DFT results

crystal; space group; case; theory; remark; result; expt.
tetragonal CdCl2F2Rb2; I4/mmm; -; PET-MAD-S 1.6+D3(BJ) (machine-learned potential); -; incompressibility 32 GPa; -
monoclinic Ba4S5Se; Cm; -; DFT (PBEsol); -; atomic volume 28.6 Å³/atom; -
trigonal Mg3P2 (magnesium phosphide); P-3m1; -; r2SCAN meta-GGA; -; atomic volume 19.3 Å³/atom; Mg3P2 (Pn-3m): volume = 20.75 Å³/atom (diffraction)
W5Mo4; I4/mmm; at 2.5 GPa; HSE06 hybrid DFT; -; calculated band gap 0.00 eV; -
tetragonal CuIr2Mo; I4/mmm; -; optB86b-vdW; -; ΔHf -0.13 eV atom⁻¹; -
cubic GaInLaY; F-43m; -; PET-OMAD-S (machine-learned potential); -; ΔHf -0.54 eV atom⁻¹; -
Hf3GeC; Cmcm; on the lattice of Hf3SiC; r2SCAN+rVV10; -; DOS near EF (about ±0.2 eV) 0.444 states/eV per atom; -
Ge2N2O; Cmc21; +0.8% biaxial strain in the (001) plane; DFT (PBEsol); without LO-TO splitting; highest-frequency Γ mode without LO–TO splitting 877 cm⁻¹; -
orthorhombic Ba4GeO8Si; Pmn2_1; -; DFT (PBEsol); -; atomic volume 16.1 Å³/atom; -
hexagonal BeNaSb; P-6m2; -; DFT (PBEsol); -; "C44 5.21 GPa; isotropic Poisson ratio (VRH) 0.274"; -
rhombohedral AgCSc2; R-3m; -; r2SCAN meta-GGA; -; "DOS near EF (about ±0.2 eV) 0.851 states/eV per atom; ⟨vF⟩ 2.972 10⁵ m/s; orientationally averaged unscreened plasma frequency 3.847 eV; ħω_p,ab 4.109 eV; unscreened plasma frequency along c 3.258 eV; ρ0λ averaged over transport directions 11.91 10⁻¹⁶ Ω m²"; -
orthorhombic SnTe (tin telluride); Pnma; P = 4 GPa; rVV10; -; DOS near EF (about ±0.2 eV) 0.053 states/eV per atom; -
orthorhombic Mg4Se5Sn; Immm; -; PET-OMAD-S (machine-learned potential); -; minimum optical phonon frequency ω_min at the Γ point (imaginary modes negative) 62.24 cm⁻¹; -
AgCu8; I4/mmm; +0.8% biaxial strain in the (001) plane; r2SCAN meta-GGA; doubtful: the k-mesh, or the interpolation on it, may be too coarse; DOS near EF (about ±0.2 eV) 0.286 states/eV per atom; -
tetragonal Al3Co4W; I4/mmm; -; r2SCAN meta-GGA; without LO-TO splitting; highest-frequency Γ mode without LO–TO splitting 391 cm⁻¹; -
tetragonal PtRh3; P4/mmm; in the PtAu3 lattice; r2SCAN meta-GGA; -; "DOS near EF (about ±0.2 eV) 1.819 states/eV per atom; ⟨vF⟩ 3.229 10⁵ m/s; orientationally averaged unscreened plasma frequency 6.641 eV; ħω_p,ab 6.903 eV; unscreened plasma frequency along c 6.082 eV; ρ0λ averaged over transport directions 4.856 10⁻¹⁶ Ω m²"; -
Sb3GaN2As2; Amm2; -; PET-OMAD-S (machine-learned potential); -; ΔHf 0.31 eV atom⁻¹; -
cubic As4Si3; Fd-3m; -; OFR2; -; atomic volume 19.7 Å³/atom; -
rhombohedral HfLaP2; R-3m; -; r2SCAN meta-GGA; -; "calculated density 7.142 g/cc; avg. NN distance rNN 2.742 Å; a-axis length 3.925 Å; c-axis length 19.84 Å; mean distance d_avg of the 6 nearest atoms from the La site 2.949 Å"; -
rock-salt magnesium selenide; -; -; DFT (PBEsol); -; incompressibility 65 GPa; bulk modulus = 62.8 GPa (powder, energy-dispersive X-ray diffraction under pressure)
monoclinic BaGaO5Ta; C2/c; -; DD-RSH-CAM; -; calculated band gap 6.50 eV; -
cubic Ca2OSc6; Fm-3m; -; HSEsol; without LO-TO splitting; highest-frequency Γ mode without LO–TO splitting 303 cm⁻¹; -
tetragonal IrNiW2; P4/mmm; -; revTPSS; -; ΔHf -0.07 eV atom⁻¹; -
monoclinic N3Nb2Ti; Cm; -; r2SCAN meta-GGA; -; ΔHf -1.41 eV atom⁻¹; -
trigonal AlBN2; P3m1; P = 2 GPa; r2SCAN meta-GGA; -; calculated direct band gap 5.752 eV; -
monoclinic BaCa4Te5; C2/m; ε_biax = -4.5% in the (001) plane, all other strains zero; r2SCAN meta-GGA; -; minimum optical phonon frequency ω_min at the Γ point (imaginary modes negative) 61.97 cm⁻¹; -
tetragonal Pd2PtV; P4/mmm; ε_biax = -0.8% in the (100) plane; r2SCAN meta-GGA; -; "c-axis length 3.892 Å; calculated density 13.13 g/cc; avg. NN distance rNN 2.730 Å; minimum distance from V to its nearest neighbors 2.730 Å; longest V bond length in the first coordination shell 2.753 Å; ε⊥ (normal to the (100) plane) 0.883 %"; -
cubic InLa7; Fm-3m; [110] axis strained uniaxially by +3%; PET-MAD-S 1.6 (machine-learned potential); doubtful: this method may have relaxed the cell to another structure than the given one; "E_strain -4.332 meV/atom; uniaxial tensile stress (negative in compression) -0.208 GPa"; -
rhombohedral H3LiZn; R-3c; -; DFT (PBEsol); -; "isotropic shear modulus μ (Hill approximation) 18.11 GPa; VRH Young's modulus 44.76 GPa; Γ-point frequency of the computational cell's topmost phonon branch 1650 cm⁻¹; isotropic Poisson ratio (VRH) 0.236; polycrystalline longitudinal elastic wave velocity vl 4.378 km/s; vt (polycrystal) 2.574 km/s"; -
trigonal PdPt3Si2Y2; P3m1; in the Y2Pt3PdGa2 lattice; TM; -; DOS near EF (about ±0.2 eV) 0.449 states/eV per atom; -
trigonal Al2As2InSb; P3m1; -; PBEsol+D3(BJ); without LO-TO splitting; highest-frequency Γ mode without LO–TO splitting 370 cm⁻¹; -
titanite-type CaGe2O5; C2/c; ε_biax = +1% in the (001) plane; DFT (PBEsol); -; atomic volume 11.6 Å³/atom; unstrained CaGe2O5 (P1): volume = 11.28 Å³/atom (diffraction)